First-principles data

| crystal | symmetry | method | energy of formation [eV/atom] | experiment |
|---|---|---|---|---|
| Cu9Ga4Li2NiS16 | I-42m | r2SCAN meta-GGA | -0.59 | - |
| NaNbO2 | P63/mmc | r2SCAN meta-GGA | -2.47 | - |
| Cu3Na3S2Se | Pmmn | r²SCAN+rVV10 | -0.74 | - |
| Ba2Ir3Si5 | Ibam | r2SCAN meta-GGA | -0.61 | - |
| LiO2 | R-3m | DFT-LDA | -1.22 | - |
| HgAl2SiP4 | I-42m | HSE06 hybrid DFT | -0.44 | - |
| ordered Hf0.5Zr0.5O | P321 | r2SCAN meta-GGA | -2.84 | - |
| Sc2Rh4O9 | P-3c1 | r2SCAN meta-GGA | -1.83 | - |
| GaLaN2 | P3121 | r2SCAN meta-GGA | -1.08 | - |
| N6Sr5Ti2 | C2/c | HSE06 hybrid DFT | -1.10 | - |
| BaBeSiSe4 | Ama2 | r2SCAN meta-GGA | -1.22 | - |
| KO6SbTi2 | Pmm2 | r2SCAN meta-GGA | -2.67 | - |
| GaIrSi6 | R-3m | r2SCAN meta-GGA | -0.14 | - |
| Ag2SiTe4Zn | I-42m | HSE06 hybrid DFT | -0.27 | - |
| Be2Nd2O5 | C2/c | r2SCAN meta-GGA | -3.32 | - |
| B8Ti3Y | P6/mmm | r2SCAN meta-GGA | -0.98 | - |
| AuGa2LiTe4 | I-4 | r²SCAN+rVV10 | -0.47 | - |
| Co4Fe3 | P4/mmm | r2SCAN meta-GGA | -0.18 | - |
| AuHPd | R3m | r2SCAN meta-GGA | -0.05 | - |
| L12 FePd3 | Pm-3m | r2SCAN meta-GGA | -0.16 | formation enthalpy = -63.99 kJ/mol (high-temperature direct synthesis calorimetry) |
| Ba2CeS4 | Pbam | r²SCAN+rVV10 | -2.31 | - |
| Ga2Ni5Te2 | P-3m1 | r2SCAN meta-GGA | -0.29 | - |
| Zr3NbO3NS4 | P21 | r2SCAN meta-GGA | -2.34 | - |
| B2IrW2 | Immm | r²SCAN+rVV10 | -0.33 | - |